Computed values

Crystal; Space group; Functional; Volume [Å³ per atom]; lab value
orthorhombic Cr1 S3 Sm1; Pnma, orthorhombic; r2SCAN; 18.7; -
6H-BaTcO3; -; r2SCAN; 13.6; -
tetragonal Ge1 Hf3 O8; I-42m, tetragonal; r²SCAN+rVV10; 10.7; -
Ba3SiI2; Fddd; r2SCAN; 44.6; volume = 43.50 Å³/atom (diffraction)
tetragonal As4 Ge2 Hg1 Mg1; I-4, tetragonal; r²SCAN+rVV10; 24.7; -
HoTiO3Cl; C2/m; r²SCAN+rVV10; 14.5; -
tetragonal O6 Ta2 V1; P4_2/mnm, tetragonal; r²SCAN+rVV10; 11.4; volume = 11.05 Å³/atom (diffraction)
Ba2Cu2O3; C2/m; r2SCAN; 21.1; -
trigonal Al1 Si1 Te3; P-31m, trigonal; r²SCAN+rVV10; 29.3; -
hexagonal B1 Hf4 N3; P6_3/mmc, hexagonal; r2SCAN; 12.3; -
orthorhombic O1 Si1 Zr3; Cmcm, orthorhombic; r2SCAN; 16.5; -
AgAl4; R-3m; r2SCAN; 16.2; -
orthorhombic Ge2 Ni1 Rh1; Pmc2_1, orthorhombic; r2SCAN; 14.2; -
TlI; Fm-3m; r2SCAN; 43.8; TlI (Pm-3m): volume = 36.99 Å³/atom (diffraction)
Heusler Co2TiAl; -; r2SCAN; 12.3; -
tetragonal As4 Cd1 Ga2 Sn1; I-42m, tetragonal; r2SCAN; 25.4; -
SrCaAl4O8; P21; r2SCAN; 13.1; -
cubic Mn1 Os1; Pm-3m, cubic; r2SCAN; 13.4; -
trigonal Ca1 Li2 O2; P-3m1, trigonal; r²SCAN+rVV10; 10.3; -
trigonal Ba1 O6 Ta2; P-31m, trigonal; HSE06; 15.7; -
beta-Ca3N2; -; r²SCAN+rVV10; 17.9; -
orthorhombic O7 Sr1 V3; Pmmn, orthorhombic; r²SCANh; 13.5; volume = 13.38 Å³/atom (100 K, diffraction)
MgAgAs-type HfNiSn; -; HSE06+D3; 17.9; volume = 18.76 Å³/atom (diffraction)
low-temperature tetragonal MgTi2O4; -; r2SCAN; 10.9; -
Cs2Th2Se5; Cmce; r²SCAN+rVV10; 32.4; -
rhombohedral F6 K1 P1; R-3, rhombohedral; r2SCAN; 12.9; F6 K1 P1 (Pa-3): volume = 14.32 Å³/atom (diffraction)
monoclinic F5 O1 Sn2; C2/m, monoclinic; r2SCAN; 14.3; volume = 14.19 Å³/atom (293 K, diffraction)
tetragonal Cr2 N6 Th3; I4/mmm, tetragonal; r2SCAN; 13.2; -
monoclinic B1 Na3 S3; C2/c, monoclinic; r2SCAN; 20.5; volume = 20.90 Å³/atom (diffraction)
orthorhombic Al2 B2 Co1 Mn2; Cmmm, orthorhombic; r2SCAN; 10.1; -
Ruddlesden-Popper Sr3Cr2O7; I4/mmm; r2SCAN; 12.1; -
tetragonal Al3 Fe4; I4/mmm, tetragonal; r2SCAN; 12.7; -